We ran r²SCAN on CaBi₂ZrO₆ (space group P6̄m2) and found that its m_e* is 0.67 mₑ. When Nb2CoIrNi8 (space group P-4m2) (-0.8% uniaxial strain along [100]) is calculated with PET-OMat-S (machine-learned potential), the average volume per atom is 12 Å³ per atom. When BaSrMg₂In₆ (space group C222) (-4.5% biaxial strain in (001), no Poisson relaxation) is calculated with AM05, the density of states within about 0.2 eV of the Fermi energy is 0.305 states/eV per atom. We ran evGW@r2SCAN on Cs₂Li₂HfS₄ (space group C222) and found that its theoretical minimum direct band gap is 6.118 eV. When Co₂Ir₄GaAl (space group P4/mmm) is calculated with LDA, the magnetic moment per atom is 0.7 μB/atom. When CoIn₈ (space group P6̄2m) (+1.5% biaxial strain in (0001), no Poisson relaxation) is calculated with PBEsol (remark: doubtful), the energy difference ΔE with respect to the unstrained lattice is 3.763 meV/atom. We ran PET-MAD-S 1.6 (machine-learned potential) on Zr2WGe2 (space group P4/mbm) and found that its bulk elastic modulus is 142 GPa. When Bi₄S₂SeTe₃ (space group Imm2) is calculated with r²SCAN, the formation enthalpy is 0.0 eV per atom. We ran r2SCAN+SOC on Mn₃CuAl₄ (space group Pmmm) (under biaxial strain of +2.4% in the (001) plane) and found that its magnetic moment per atom is 1.1 μB/atom. We ran LAK on PtSi2 (space group C2/m) and found that its density of states within about 0.2 eV of the Fermi energy is 0.180 states/eV per atom. When K₂PbGe₂Te₄ (space group C2/m) is calculated with HSE06, the theoretical energy gap is 1.1 eV. When CoSnF6 (space group I4/m) (spins alternating (001) planes) is calculated with r²SCAN, the largest local spin magnetic moment μ_spin is 2.683 μB. When ZrS₂O₆ (space group P3̄m1) (keeping the ZrSe₂O₆ lattice) is calculated with GW (G₀W₀@r2SCAN), the theoretical minimum direct band gap is 5.492 eV. We ran PBEsol on Fe₂Pt₅Ni₃ (space group C2/m) and found that its a-axis length is 8.416 angstrom, its cell length b is 3.665 angstrom, its c is 8.495 angstrom, its volumetric mass density is 16.01 g/cm³, its mean nearest-neighbour distance is 2.590 angstrom and its β angle of the conventional unit cell is 90.40 deg. We ran PET-OMAD-S (machine-learned potential) on Ba2PbBr3I3 (space group P3) and found that its average volume per atom is 34 Å³ per atom. We ran TM on In₃AlNAs₃ (space group P3m1) (under biaxial strain of -1.2% in the (0001) plane) and found that its average volume per atom is 23 Å³ per atom. We ran CHGNet 0.3.0 (machine-learned potential) on Zr₃Co₂Ga₃ (space group P6̄2m) (under +6.75% shear between [11̄00] and [0001]) and found that its energy difference ΔE with respect to the unstrained lattice is 4.147 meV/atom and its shear stress is 1.256 GPa. When Zn₄SiGe₃O₁₂ (space group Cm) (under biaxial strain of +1% in the (010) plane) is calculated with PBEsol, the energy difference ΔE with respect to the unstrained lattice is 0.589 meV/atom and the mean in-plane stress σ_∥ (positive = tensile) is 0.927 GPa. When Ta₄Pd (space group I4/m) is calculated with PET-OMat-S (machine-learned potential) (remark: without LO-TO splitting), the highest phonon wavenumber at q = 0 (without LO–TO splitting) is 176 cm⁻¹. When Hf₂V₂SiGe (space group Cmmm) is calculated with r²SCAN, the volumetric mass density is 9.606 g/cm³, the mean nearest-neighbour distance is 2.610 angstrom, the a-axis length is 5.209 angstrom, the cell length b is 14.27 angstrom and the c is 5.206 angstrom. We ran r²SCAN on Ti₄Ru₃Cu (space group Pmmm) and found that its theoretical energy gap is 0.0 eV. When SrYF₅ (space group P4/mmm) is calculated with PBEsol, the volumetric mass density is 5.028 g/cm³, the mean nearest-neighbour distance is 2.377 angstrom, the a-axis length is 3.777 angstrom, the c is 6.287 angstrom and the ⟨d_NN⟩ (Y site, 8-fold coordination) is 2.260 angstrom. When GaSnO₃ (space group P3̄1m) (keeping the AlSnO₃ lattice) is calculated with r²SCAN, the elastic stiffness constant C13 is 91.28 GPa, the elastic stiffness constant C33 is 197.0 GPa, the elastic stiffness constant C44 is 11.46 GPa and the isotropic Poisson ratio (VRH) is 0.393. When Mn₂Co₄AlGe (space group P4/mmm) (ε = +3% along [001], all other strain components zero) is calculated with r²SCAN, the density of states within about 0.2 eV of the Fermi energy is 0.497 states/eV per atom, the spin polarization P close to the Fermi level is 45.95 %, the largest local spin magnetic moment μ_spin is 3.164 μB, the energy difference ΔE with respect to the unstrained lattice is 8.680 meV/atom and the σ_uniaxial (tensile > 0) is 7.913 GPa. When LaNiO₆I (space group P312) is calculated with HSE06, the a-axis length is 5.197 angstrom, the c is 5.156 angstrom, the volumetric mass density is 5.789 g/cm³ and the mean nearest-neighbour distance is 1.956 angstrom. We ran vdW-DF3-opt2 on PbCdSnTe₃ (space group P3m1) and found that its formation enthalpy is -0.3 eV per atom. We ran optPBE-vdW on CaCd₂AsSb (space group P3m1) and found that its lowest zone-centre optic mode frequency (negative when imaginary) is 53.38 cm⁻¹. We ran HSE06 on BaCuPS4 (space group I-4) and found that its formation enthalpy is -0.9 eV per atom. We ran r2SCAN+D4 on C₂₈H₁₆N₂ (space group C2/c) (at 1.5 GPa) and found that its average volume per atom is 9 Å³ per atom. In the lab, C28H16N2 (C2/c) at ambient pressure shows a volume of 10.38 Å³/atom (190 K, diffraction). We ran r²SCAN on SrAu₂ZnSn (space group C2) and found that its volumetric mass density is 9.487 g/cm³, its mean nearest-neighbour distance is 2.800 angstrom, its a-axis length is 6.345 angstrom, its cell length b is 18.90 angstrom, its c is 6.631 angstrom and its β angle of the conventional unit cell is 118.4 deg. We ran LDA on ordered Ga₀.₅Al₀.₅Te (space group P6̄m2) (remark: doubtful: the gap is so narrow that the bands may be inverted) and found that its harmonic average of the effective mass of holes over crystal directions is 0.205 mₑ. We ran PBEsol+DMFT on Zr4Rh4SbAs3 (space group P-43m) and found that its largest screened d-shell local moment in the paramagnetic phase is 0.019 μB and its largest instantaneous d-electron local moment is 1.185 μB.